Simulation summary

r²SCAN+rVV10 gives K3Nd2Sb3 (C2/m) a density of 4.21 g/cm³ and an energy above competing phases of 123 meV/atom.

r²SCAN+rVV10 predicts that ScInHfS5 (C2/c) has a formation energy of -1.57 eV per atom.

HSE06 hybrid DFT gives manganese(III) fluoride (MnF3) (C2/c) a net magnetic moment of 1.00 μB per atom.

r²SCAN+U predicts that Sr2VO4 (I4/mmm) has a density of 5.21 g/cm³.

r2SCAN meta-GGA predicts that Mn4CoSiB2 (I4/mcm) has a density of 6.61 g/cm³, an energy above competing phases of 34 meV/atom, a cohesive energy of 4.73 eV/atom and a states at Fermi level of 0.41 per eV per atom.

r²SCAN+rVV10 gives a (001)-oriented LiSrCuSnSe4 surface (I-4) a surface energy of 0.45 J/m².

r2SCAN meta-GGA gives BaIn2Se4 (Cccm) a computed band gap of 2.39 eV. In experiments on BaIn2Se4 (Fddd), the band gap is 2.62 eV (single crystal, 11 K, optical energy gap).

rev-vdW-DF2 predicts that Pd2S3 (Pmmn) has a density of 4.82 g/cm³ and an energy above competing phases of 74 meV/atom.

r2SCAN meta-GGA gives a (100)-oriented Mn3O2Se surface (C2/c) an ionization potential of 4.57 eV.

r2SCAN meta-GGA gives tungsten pentaboride (WB5) (Pmmn) (treated as non-magnetic) a volume of 8.2 Å³ per atom.

r²SCAN+U predicts that MnFeF6 (P-1) has a net magnetic moment of 0.12 μB per atom.

PBEsol+DMFT at 600 K with a fixed double counting, paramagnetic predicts that Mn2AlC (P63/mmc) (double counting: fixed, bands: pbesol, kelvin: 600) has a paramagnet's gap by DMFT of 0.0 eV, a mass enhancement by DMFT of 3.05, an electronic heat capacity coefficient γ by DMFT, per formula unit of 82.9 mJ/(mol K²), a paramagnet's largest lasting local moment along one axis by DMFT of 1.26 μB and a largest instantaneous local moment along one axis by DMFT of 2.24 μB.

a learned potential, on a structure that the potential relaxed and DFT didn't gives TiP3N6 (P43212) a volume by a learned potential, on a structure that it relaxed and DFT didn't of 11.73 Å³ per atom, a formation energy by a learned potential, on a structure that it relaxed and DFT didn't of -0.546 eV per atom and an energy above rivals by a learned potential, on a structure that it relaxed and DFT didn't of 71 meV per atom.

r²SCAN+U predicts that Fe2Mo3O8 (P63mc) has a largest atomic moment of 3.45 μB, a magnetisation of 0.00 T and a lead of parallel spins over the best other order of -8 meV per magnetic atom. In experiments on it, the ordered moment is 4.61 μB (hexagonal polar, for Fe, 1.7 K, neutron powder diffraction).

r2SCAN meta-GGA gives Cr3W2O15 (I-4) a density of 3.48 g/cm³, an energy above competing phases of 59 meV/atom and a cohesive energy of 5.32 eV/atom.

r²SCAN+rVV10 gives MgAgIn3Bi4 (P-43m) a net magnetic moment of 0.00 μB per atom.

RPBE predicts that YNbCo (P4/nmm) (compare: mixture) has a volume in RPBE of 20.64 Å³ per atom and a formation energy in RPBE of -0.146 eV per atom.

r2SCAN meta-GGA predicts that Ti2FePd (Fm-3m) has a largest atomic moment of 2.13 μB, a magnetisation of 0.02 T, a size of the spin polarisation at Fermi level of 45 % and a lead of parallel spins over the best other order of 91 meV per magnetic atom.

r²SCAN+U+rVV10 gives KV2I6 (C2/m) (remark: the magnetic order is undecided) a largest atomic moment of 2.64 μB, a magnetisation of 0.17 T and a lead of parallel spins over the best other order of 0.0 meV per magnetic atom.

r²SCAN+DMFT at 600 K with a fixed double counting gives LiMn2Hg (Fm-3m) (double counting: fixed, bands: r2scan, kelvin: 600) a magnetic ions' share of the states at the poorer edge of the gap by DMFT, taken as 0 if there is no gap or a wide band sets it of 0.00 % and a mean lasting moment of the Mn atoms by DMFT of 3.68 μB.

r2SCAN meta-GGA predicts that Cu2RhTiO6 (P-1) has a formation energy of -1.51 eV per atom.

r²SCAN+U predicts that RbLiFe2O4 (P21/c) has a computed least direct gap of 3.45 eV.

r²SCAN+U gives CaVO3 (P21/c) a net magnetic moment of 0.20 μB per atom.

r²SCAN+U gives Na3CoO(CO3)2 (P1) a volume of 13.2 Å³ per atom.